Simulation summary

r²SCAN run on Y2ZrP3 [I4/mmm] finished: near-Fermi-level density of states (DOS, window half-width ≈ 0.2 eV) = 0.252 states/eV per atom, arithmetic mean of the Voigt and Reuss shear moduli = 73.30 GPa, Young's modulus (Voigt–Reuss–Hill average) = 178.4 GPa, elastic tensor component C11 = 195.9 GPa, elastic tensor component C12 = 85.77 GPa, elastic tensor component C13 = 32.33 GPa
r²SCAN run on c-boron nitride, +2.4% uniaxial strain along [001] (remark: without LO-TO splitting) finished: highest Γ-point phonon frequency = 1026 cm-1 [experimental value: unstrained BN (zinc blende (cubic), F-43m): highest zone-centre phonon = 1056 cm⁻¹ (Raman scattering)]
r²SCAN run on Al₂Ir [Fm3̄m] finished: volumetric mass density = 8.158 g/cm³, average nearest-neighbour interatomic distance = 2.534 angstrom, a = 5.852 angstrom, average of the 4 shortest interatomic distances from the Al site = 2.534 angstrom
r²SCAN run on TaNb2HfC4 [P3m1] finished: lowest Γ-point phonon frequency excluding acoustic modes (imaginary reported as negative) = 83.63 cm-1
PBEsol run on NiAs-type magnesium selenide, +1% biaxial strain in the (0001) plane finished: strain energy per atom = 1.327 meV atom⁻¹, mean in-plane stress σ∥ (positive = tensile) = 1.445 GPa
r²SCAN run on Ni2In-type CoGeMn, +3% uniaxial strain along [11-20] finished: near-Fermi-level density of states (DOS, window half-width ≈ 0.2 eV) = 0.386 states/eV per atom, spin polarization near EF = 0.98 %, maximum site-projected spin moment = 3.676 μB, strain energy per atom = 7.259 meV atom⁻¹, σ (uniaxial, tension positive) = 6.200 GPa [experimental value: CoGeMn (hexagonal Ni2In-type, P63/mmc): ordered moment = 2.4 μB (for Mn, NMR)]
HSE06+D3(BJ) run on S₂Se₄SnZr₂ [P3m1] finished: E_form = -1.3 eV/atom
LDA run on Pb₅SnTe₆ [C2/m], +1.5% biaxial strain in the (100) plane finished: calculated Eg = 0.4 eV